Simulation summary

Crystal, Symmetry, System, Functional, Calculated band gap [eV], expt.
2H-WSe2, "P6_3/mmc, no. 194", -, HSE06+D3(BJ), 1.5, band gap 1.2 eV (n-type)
rhombohedral BaLa2TiO6, "R3, no. 146", -, PBEsol, 3.4, -
2H-SnS2, "P-3m1, no. 164", "-3% uniaxial strain along [1-100], other dimensions held", DD-PBE0, 2.1, SnS2 (P-3m1): band gap 2.2 eV (n-type)
YbPdAu4, F-43m, -, HSE06, 0.0, -
YSc3In2N6, P3m1, -, HSE06, 1.5, -
orthorhombic HfW2NbSi4, "Pmm2, no. 25", -, LDA, 0.0, -
cubic NbPtCu4, "F-43m, no. 216", -, HSE06, 0.0, -
monoclinic ZrAu2CuZn2, "C2/m, no. 12", -, HSEsol, 0.0, -
AlB4N5, Imm2, -1% biaxial strain in the (001) plane, HSEsol, 4.5, -
triclinic CdGaAlSeS2Te, "P1, no. 1", on the lattice of MgGaAlSeS2Te, HISS, 3.1, -
La2Rh3Ni, R-3m, -, optB86b-vdW, 0.0, -
MnZn12, Im-3, on the lattice of MnAl12, PBEsol+DMFT, 0.0, -
tetragonal LuTaO4, "I4_1/a, no. 88", on the lattice of LuVO4, RS-DDH+SOC, 6.7, -
Ca2LaAlN, P4/mmm, on the lattice of Ca2LaInN, r2SCAN, 0.0, -
hexagonal MoN2, "P6_3/mmc, no. 194", at 7.5 GPa, MGGAC, 1.3, -
monoclinic MgWO4, "C2/c, no. 15", -, evGW0@r2SCAN, 6.3, "MgWO4 (wolframite, monoclinic, P2/c): band gap 4.06 eV"